Computed values

InGaP2 [P-4m2], constrained to the InGaAs2 lattice
functional: PBE0
calculated E_g (direct): 1.627 eV
lab value: unstrained InGaP2 (alloy, F-43m): band gap = 1.9 eV (295 K)

HfZrSe4 [P-4m2], at 2 GPa
functional: HSE06@PBE
calculated bandgap energy: 0.83 eV

BaCaSb4 [Pm], under biaxial strain of +1.6% in the (001) plane
functional: PBE
calculated bandgap energy: 0.00 eV

Al3GaN4 [P3m1], at 4.5 GPa
functional: PBE
lattice parameter along the a axis: 3.127 Å
c-axis length: 20.16 Å
D_calc: 4.022 g/cm3
avg. NN distance r_NN: 1.900 Å
shortest bond length from Al to its first coordination sphere: 1.895 Å
maximum distance from Al to its first-shell neighbors: 1.898 Å

GeSi4C5 [R3m]
functional: PET-OMat-S (machine-learned potential)
bulk modulus: 200 GPa

hcp iridium
functional: PBE
D_calc: 21.96 g/cm3
avg. NN distance r_NN: 2.732 Å
lattice parameter along the a axis: 2.747 Å
c-axis length: 4.450 Å
avg. NN distance at the Ir site (12 neighbors): 2.739 Å
lab value: Ir (Fm-3m): density = 22.5 g/cm³ (given as specific gravity)

TiSiC2 [P3m1], P3m1 site ordering, fraction of unlike pairs = 38%
functional: PBEsol
electron effective mass: 1.03 m0

NaC12 [P6/mmm]
functional: rev-vdW-DF2
D_calc: 2.260 g/cm3
avg. NN distance r_NN: 1.527 Å
lattice parameter along the a axis: 4.299 Å
c-axis length: 7.671 Å
avg. NN distance at the Na site (12 neighbors): 2.666 Å

SnGe2Si3N8 [Pm]
functional: MACE-MPA-0 (machine-learned potential)
atomic volume: 12.2 Å³/atom

titanium orthosilicate (TiSiO4) [Cmmm]
functional: SevenNet-l3i5+D3(BJ) (machine-learned potential)
atomic volume: 9.2 Å³/atom

ThHf2O6 [C2/m]
functional: MACE-MPA-0 (machine-learned potential)
formation energy per atom: -3.81 eV atom⁻¹

Mg5ZnSe6 [P4/mmm]
functional: PBEsol
formation energy per atom: -1.11 eV atom⁻¹

CsFeS2 [Immm], uniaxial [010] strain of +1.5%, laterally clamped
functional: r2SCAN
avg. NN distance r_NN: 2.551 Å
shortest bond length from S to its first coordination sphere: 2.229 Å
maximum distance from S to its first-shell neighbors: 2.240 Å

ruthenium metal (Ru)
functional: LDA
average DOS within approximately ±0.2 eV of the Fermi level: 0.774 states/eV per atom
average Fermi velocity: 6.739 10⁵ m/s
total energy with respect to the face-centered cubic phase: -116.7 meV per atom

Na2PdF6 [Fm-3m]
functional: r2SCAN
atomic volume: 12.9 Å³/atom

Ga6Te2Se3S [Cm]
functional: PBE+D3
reciprocal of the direction-averaged inverse hole effective mass: 0.302 m0

RuIrO4 [Cmmm], under biaxial strain of -2.25% in the (100) plane
functional: MACE-MPA-0 (machine-learned potential)
atomic volume: 10.7 Å³/atom

CsRbPb2Cl6 [P4/mmm]
functional: PBEsol
atomic volume: 35.3 Å³/atom

SiSn [P63mc]
functional: TPSS
atomic volume: 27.7 Å³/atom

WMo3Te8 [Pm], +2% uniaxial strain along [010]
functional: PBE+D3(BJ)
maximum distance from Mo to its first-shell neighbors: 2.876 Å
average transverse strain: -0.519 %

Mo3ReS8 [Pmm2], uniaxially strained by +3% along [100]
functional: optB88-vdW
calculated bandgap energy: 0.00 eV

GeSi2N4 [P21/m]
functional: PBE+D3(BJ)
calculated bandgap energy: 3.58 eV

SnGe3Se4 [C2/m], +1% biaxial strain in the (001) plane
functional: r2SCAN
lattice parameter along the a axis: 13.53 Å
unit cell dimension b: 4.075 Å
c-axis length: 7.032 Å
D_calc: 5.673 g/cm3
avg. NN distance r_NN: 2.754 Å
shortest bond length from Sn to its first coordination sphere: 2.956 Å

NbSSe, ultrathin sheet
functional: RPBE+SOC
calculated bandgap energy: 0.00 eV

V3GeN [Cmcm], at 10 GPa
functional: r2SCAN
atomic volume: 11.2 Å³/atom

RuCoSi4 [R-3m]
functional: revTPSS
average DOS within approximately ±0.2 eV of the Fermi level: 0.360 states/eV per atom

NdLiOS [P4/nmm]
functional: MACE-MPA-0 (machine-learned potential)
C44: 33.77 GPa
Voigt-Reuss-Hill Poisson ratio ν_VRH: 0.263
speed of sound (longitudinal, polycrystalline): 5.236 km/s
shear sound speed (polycrystalline): 2.970 km/s
θ_D from the mean sound velocity: 383.0 K

ZrSiC2 [P3m1]
functional: PBEsol
electron effective mass: 0.53 m0

SnGe3C4 [Pm]
functional: PET-OMAD-S (machine-learned potential)
atomic volume: 13.2 Å³/atom

Nb2AsP [Cm], -1.5% uniaxial strain along [100]
functional: PBE
calculated bandgap energy: 0.00 eV

CdZnS2 [P-4m2], constrained to the CdZnSe2 lattice
functional: PBE
wavenumber of the lowest-lying optical phonon at the Brillouin zone centre (negative if imaginary): 65.36 cm-1

yttrium orthoniobate (YNbO4) [P-4m2], at 5 GPa
functional: PBEsol
remark: doubtful
electron effective mass: 0.59 m0